| formula | symmetry | case | method | result | expt. |
|---|---|---|---|---|---|
| Y6Sb3AsSe2 | C2/m | Sb-121 Mossbauer data | r2SCAN+rVV10 | mean isomer shift against InSb 1.63 mm/s | - |
| iridium boride (Ir2B3) | P6_3/mmc | - | DFT (r2SCAN) | electrons per atom (filled shells, Ir 5d) 7.7; band centre from the Fermi level (filled shells, Ir 5d) -4.81 eV; electrons per atom (filled shells, B 2p) 2.4; band centre from the Fermi level (filled shells, B 2p) -5.96 eV | - |
| intermetallic BaMg3Sn2 | C2/m | - | DFT (r2SCAN) | electrons per atom (filled shells, Ba 5p) 6.0; band centre from the Fermi level (filled shells, Ba 5p) -14.30 eV; electrons per atom (filled shells, Sn 5s) 1.7; band centre from the Fermi level (filled shells, Sn 5s) -7.51 eV; electrons per atom (filled shells, Sn 5p) 4.2; band centre from the Fermi level (filled shells, Sn 5p) -2.27 eV | - |
| francium indium bromide (FrInBr3) | P-3 | - | r2SCAN+rVV10 | nearest neighbours (In–Br) 2.60 Å; nearest neighbours (Fr–Br) 3.54 Å | - |
| ZrWO4 | I41/amd | - | r2SCAN+U | shear modulus 143 GPa; Young's modulus 366 GPa; Poisson ratio 0.28; density 8.87 g/cm³; hydrostatic bulk modulus 279 GPa; universal anisotropy index 0.73 | - |
| Eu3Po(SO4)4 | Pm | - | DFT (r2SCAN) | formation energy -2.01 eV per atom | - |
| intermetallic K3Cd16 | P4/nnc | - | DFT (r2SCAN) | mean Bader basin volume (K) 23.0 Å³; mean Bader basin volume (Cd) 26.0 Å³ | - |
| intermetallic Li3Ac2InPb4 | P-4m2 | - | DFT (r2SCAN) | interband ε2 (3 eV) 18; interband ε2 (5 eV) 5.1 | - |
| Y2TiRh4Ge3 | P-4m2 | - | DFT (r2SCAN) | mean interband ε2 from 800 to 2500 nm 30 | - |
| titanium copper silicide (TiCuSi2) | I4/mmm | - | DFT (r2SCAN) | calculated band gap 0.00 eV | - |
| TlSr2YCu2O7 | P4/mmm | - | r2SCAN+U | field gradient Vzz (Tl) -55.7 ×10²¹ V/m²; field gradient's asymmetry (Tl) 0.00; field gradient Vzz (Sr) -4.22 ×10²¹ V/m²; field gradient's asymmetry (Sr) 0.00; quadrupole coupling size (Sr) 31.1 MHz; highest NQR line (Sr) 5.19 MHz | - |
| Sc8C3NS4 | R-3m | - | DFT (r2SCAN) | mean Bader charge (Sc) 1.77 e; mean Bader charge (C) -2.18 e; mean Bader charge (N) -1.93 e; mean Bader charge (S) -1.42 e | - |
| Dy2OS2 | P2_1/c | - | DFT (r2SCAN) | bulk modulus 100 GPa | - |
| intermetallic Mn2TiGa | P4/mmm | - | DFT (r2SCAN) | site moments (Mn) 2.63 μB; site moments (Ti) -1.11 μB; site moments (Ga) -0.13 μB | - |
| Sr3(BO3)2 | Pnnm | - | DFT (r2SCAN) | nearest neighbours (B–O) 1.38 Å; nearest neighbours (Sr–O) 2.46 Å | - |
| Ca2GeSe4 | Ama2 | - | r2SCAN+rVV10 | mean electron effective mass 0.45 electron masses | - |
| Ba2Ag3Zn | Fmmm | - | DFT (r2SCAN) | width of hyperbolic range 0.00 eV; mean interband ε2 from 800 to 2500 nm 24 | - |
| scandium gallium telluride (Sc2GaTe) | Cmcm | - | DFT (r2SCAN) | formation energy -1.02 eV per atom | - |
| intermetallic Nb2Ru3Sn | Cmmm | - | DFT (r2SCAN) | mean Bader charge (Nb) 1.22 e; mean Bader charge (Ru) -0.94 e; mean Bader charge (Sn) 0.38 e | - |
| rubidium lithium hafnium fluoride (RbLiHfF6) | P-31c | - | DFT (r2SCAN) | quadrupole coupling size (Li) 0.056 MHz; highest NQR line (Li) 0.028 MHz; field gradient Vzz (Hf) 3.48 ×10²¹ V/m²; field gradient's asymmetry (Hf) 0.00; quadrupole coupling size (Hf) 284 MHz; highest NQR line (Hf) 60.8 MHz | - |
| LaMn2Si2B | P4/mmm | - | DFT (r2SCAN) | quadrupole coupling size (B) 1.36 MHz; highest NQR line (B) 0.680 MHz | - |
| potassium arsenide (K2As) | R-3m | - | r2SCAN+rVV10 | formation energy -0.50 eV per atom | - |
| intermetallic Mg4In2Sn3 | P-1 | - | DFT (r2SCAN) | states at the Fermi level 0.38 per eV per atom | - |
| Ba2GaSe4 | P21/c | - | hybrid DFT (HSE06) | calculated least direct gap 1.91 eV; calculated band gap with spin-orbit coupling 1.89 eV | band gap 1.63 eV (UV/vis/NIR diffuse reflectance) |
| ScTiGe4 | Amm2 | - | DFT (r2SCAN) | shear modulus 70.6 GPa; Young's modulus 171 GPa; Poisson ratio 0.21; density 6.17 g/cm³; hydrostatic bulk modulus 96.3 GPa; universal anisotropy index 0.38 | - |
| Hf5Zr5Sb6 | Amm2 | - | DFT (r2SCAN) | volume 22.1 Å³ per atom | - |
| niobium chromium boride (NbCrB3) | Cmcm | - | DFT (r2SCAN) | states at the Fermi level per eV per atom of its element (Nb 4d) 0.47; states at the Fermi level per eV per atom of its element (Cr 3d) 1.05; states at the Fermi level per eV per atom of its element (B 2p) 0.075 | - |
| cesium indium titanium bromide (Cs2InTiBr6) | C2/m | - | r2SCAN+U+rVV10 | net magnetic moment 0.00 μB per atom | - |
| Fe3Ni3Pt2 | Pmmm | - | DFT (r2SCAN) | magnetisation 1.47 T; spin polarisation at Fermi level -42 % | - |
| intermetallic PdCu2Zn8 | Imm2 | - | DFT (r2SCAN) | density 8.26 g/cm³ | - |
| rubidium potassium uranium selenide (Rb3KU2Se6) | C2/m | - | r2SCAN+rVV10 shifted to the HSE06 gap | refractive index at long wavelengths 2.13; electronic permittivity 4.53; refractive index at 589 nm 2.24; birefringence at long wavelengths 0.164; birefringence at 589 nm 0.237; onset of direct absorption at 1 per μm 2.55 eV | - |
| lithium molybdenum oxide (LiMo3O8) | C2/m | - | r2SCAN+U shifted to the HSE06 gap | refractive index at 589 nm (nearly perpendicular to the ab plane) 2.31; refractive index at 589 nm (at 7° from b) 2.40; refractive index at 589 nm (at 10° from a) 2.47 | - |